With RPBE, we obtain for FeAl (space group Pm-3m) (+2% uniaxial strain along [001], other dimensions held) a density of states within about 0.2 eV of the Fermi energy of 1.187 states/eV per atom, a mean Fermi velocity ⟨v_F⟩ of 2.817 10⁵ m/s, a spin polarization near the Fermi level of -79.03 %, a maximum local spin moment of 0.787 μ_B, a strain-induced change in total energy of 3.431 meV per atom and a σ (uniaxial, tension positive) of 4.249 GPa. Experimentally, unstrained FeAl (Pm-3m) has an ordered moment of 0 μB (for Fe). With PBEsol, we obtain for Na2NI (space group P-6m2, No. 187) (cell parameters taken from Na2NBr) a density of states within about 0.2 eV of the Fermi energy of 0.345 states/eV per atom. Calculations on HfVGe2 (space group R-3m, No. 166) with PBE yield a density of states within about 0.2 eV of the Fermi energy of 0.684 states/eV per atom, a mean Fermi velocity ⟨v_F⟩ of 2.564 10⁵ m/s, a spin polarization near the Fermi level of 35.01 %, a maximum local spin moment of 0.766 μ_B, an orientationally averaged unscreened plasma frequency of 3.063 eV and an ab-plane unscreened plasma frequency of 3.040 eV. With TPSS, we obtain for TiHfSi2 (space group Pmmm, No. 47) a density of states within about 0.2 eV of the Fermi energy of 0.485 states/eV per atom. Calculations on NbNiSi (space group F-43m, No. 216) (ε_biax = -0.75% in the (111) plane) with LDA yield a density of states within about 0.2 eV of the Fermi energy of 0.890 states/eV per atom, a mean Fermi velocity ⟨v_F⟩ of 3.246 10⁵ m/s, a strain-induced change in total energy of 1.737 meV per atom and a direction-averaged in-plane stress σ_ip (positive for tension) of -2.468 GPa. Calculations on MnO2 (space group Pnnm) with PBEsol yield a density of states within about 0.2 eV of the Fermi energy of 0.240 states/eV per atom and a maximum local spin moment of 2.157 μ_B. In experiments on MnO2 (rutile, P42/mnm), the ordered moment is 2.34 μB (for Mn, neutron scattering). Calculations on body-centered cubic Mo with PBEsol yield a density of states within about 0.2 eV of the Fermi energy of 0.618 states/eV per atom and a mean Fermi velocity ⟨v_F⟩ of 8.010 10⁵ m/s. With PBE, we obtain for CoFeNi2 (space group P4mm, No. 99) ([001] axis strained uniaxially by -1%) a density of states within about 0.2 eV of the Fermi energy of 1.004 states/eV per atom, a mean Fermi velocity ⟨v_F⟩ of 2.841 10⁵ m/s, a spin polarization near the Fermi level of -66.70 %, a maximum local spin moment of 2.605 μ_B, a strain-induced change in total energy of 0.685 meV per atom and a σ (uniaxial, tension positive) of -1.715 GPa. With PBEsol, we obtain for B20 MnSi (space group P2_13, No. 198) a density of states within about 0.2 eV of the Fermi energy of 0.617 states/eV per atom, a spin polarization near the Fermi level of -50.03 % and a maximum local spin moment of 1.129 μ_B. When it is measured, the ordered moment is 0.4 μB (cubic B20, for Mn, 0 K). With PBEsol, we obtain for W3Ta (space group P2/m, No. 10) (cell parameters taken from W3Mo) a density of states within about 0.2 eV of the Fermi energy of 0.338 states/eV per atom and a mean Fermi velocity ⟨v_F⟩ of 8.131 10⁵ m/s. With LDA, we obtain for NiAl4 (space group I4/mmm, No. 139) a density of states within about 0.2 eV of the Fermi energy of 0.344 states/eV per atom. Calculations on PtTe (space group R-3m, No. 166) with PBE+D3(BJ) yield a density of states within about 0.2 eV of the Fermi energy of 0.477 states/eV per atom and a mean Fermi velocity ⟨v_F⟩ of 8.262 10⁵ m/s. Calculations on Cr2ZrTiN4 (space group Pmm2, No. 25) ([010] axis strained uniaxially by +0.5%) with PBE yield a density of states within about 0.2 eV of the Fermi energy of 0.265 states/eV per atom, a spin polarization near the Fermi level of -48.00 % and a maximum local spin moment of 2.372 μ_B. Calculations on MnNbP2 (space group P-3m1, No. 164) (under 4.5 GPa) with AM05 yield a density of states within about 0.2 eV of the Fermi energy of 0.560 states/eV per atom, a mean Fermi velocity ⟨v_F⟩ of 3.304 10⁵ m/s, a spin polarization near the Fermi level of -2.35 % and a maximum local spin moment of 1.600 μ_B. Calculations on Zr2S3Te (space group P3m1) (on the lattice of Mo2S3Te) with rev-vdW-DF2 yield a density of states within about 0.2 eV of the Fermi energy of 0.814 states/eV per atom. With WC, we obtain for SrRuO3 (space group I4/mcm, No. 140) ([100] axis strained uniaxially by +3.6%) a density of states within about 0.2 eV of the Fermi energy of 0.607 states/eV per atom, a spin polarization near the Fermi level of -18.38 % and a maximum local spin moment of 0.982 μ_B. As measured, unstrained SrRuO3 (Pnma) has an ordered moment of 1.4 μB (for Ru, neutron powder diffraction).